Calculated properties

Within HSEsol, KLaMgTeO6 [No. 82] is found to have a magnetization M of 0.00 μ_B/atom. Within r2SCAN+rVV10, a (100)-oriented Zn2SiSe4 surface [No. 82] is found to have a surface energy σ of 0.59 J/m². Within DFT-r2SCAN, Zr3PbC2 [No. 194] is found to have an average surface energy of the equilibrium crystal shape of 1.77 J/m², a surface area fraction of the dominant form on the equilibrium crystal shape of 38 %, a flatness of the Wulff construction of 1.03, a crystal elongation from the Wulff construction of 1, an equilibrium crystal shape (ECS) sphericity Ψ of 0.93 and an E_f of a 5 nm nanoparticle of -0.656 eV/atom. Within r2SCAN+U, WTeO6 [No. 13] is found to have a crystal density of 6.98 g/cm3 and a formation energy with respect to competing phases of 12 meV/atom. Sr5MgAl2(BO3)6 [No. 148] was studied in DFT-r2SCAN, where its E_ST (hole) equals 1.24 eV and its separation between the STH level and the top of the valence band equals 2.68 eV. Within the study of doping limits (r2SCAN, against HSE06's band edges), BiSc3O6 [No. 206] is found to have a p-type doping limit above the VBM of 0.30 eV and an E_C − E_F at the n-type doping limit of 1.40 eV. Sr4Cu(AsO4)3 [No. 122] was studied in DFT-r2SCAN, where its ε_∞ (r2SCAN) equals 3.04. The (101) surface of Ba3GeO5 [P4/ncc] was studied in DFT-r2SCAN, where its surface energy σ equals 0.74 J/m². Within DFT-r2SCAN, a (10-10)-oriented Ca2ThO3 surface [No. 194] is found to have an electron work function of 2.75 eV. Within r2SCAN+rVV10, a (001)-oriented Cs4AsCl3 surface [No. 4] is found to have a surface energy σ of 0.15 J/m². Sc3TaC3 [No. 12] was studied in r2SCAN+rVV10 (remark: the magnetic order is undecided), where its maximum magnetic moment on an individual atom equals 0.04 μ_B, its saturation magnetic polarisation J_s equals 0.06 T and its absolute spin polarisation at the Fermi level equals 48 %. ordered Hf0.5Zr0.5C [No. 166] was studied in DFT-r2SCAN, where its shear modulus μ equals 183 GPa and its modulus of elasticity equals 437 GPa. Within r2SCAN+D4, AgBiI4 [P2/c] is found to have an interlayer slip barrier per unit area of 1.00 meV Å⁻². Nb16N17 [No. 25] was studied in DFT-r2SCAN, where its B_0 equals 330 GPa. CaHf8O17 [No. 146] was studied in DFT-r2SCAN, where its magnetization M equals 0.00 μ_B/atom. Within band alignment in G0W0 (on r2SCAN's bands), a (010)-oriented CsIrAs2Se6 surface [No. 12] (against: InP) is found to have a G0W0 ionization potential of 5.88 eV, a G0W0 electron affinity of 4.76 eV, a ΔE_c relative to InP (G0W0, most stable surface) of -0.23 eV, a one-shot GW hole barrier ΔE_v from InP for the most stable surface of -0.11 eV and a G0W0 barrier min(Φ_e, Φ_h) for injection from InP of -0.23 eV. Within DFT-r2SCAN, BaPbTi2O6 [No. 107] is found to have a magnetization M of 0.00 μ_B/atom. ZnFe2(SeO4)4 [No. 2] was studied in r2SCAN+U, where its crystal density equals 3.25 g/cm3 and its formation energy with respect to competing phases equals 29 meV/atom. alpha-PbO2-type germanium(IV) oxide was studied in SCAN, where its theoretical smallest valence-to-conduction band separation at the same k-point equals 2.58 eV. Experimentally, GeO2 (rutile, P42/mnm) has a band gap of 4.6 eV (single crystal, spectroscopic ellipsometry). SrHo2Te4 [No. 62] was studied in r2SCAN+rVV10, where its B_0 equals 46 GPa. Y2ZrN3 [No. 139] was studied in DFT-r2SCAN, where its crystal density equals 6.31 g/cm3, its formation energy with respect to competing phases equals 33 meV/atom, its cohesive energy per atom equals 6.66 eV/atom and its density of states at the Fermi level equals 0.18 per eV per atom. Within DFT-r2SCAN, CdZnF4 [I41/a] is found to have a V/N of 12.4 Å³ per atom. CsV14S4 [No. 123] was studied in DFT-r2SCAN, where its V/N equals 16.3 Å³ per atom. Pt2Ge [No. 147] was studied in DFT-r2SCAN, where its B_0 equals 191 GPa.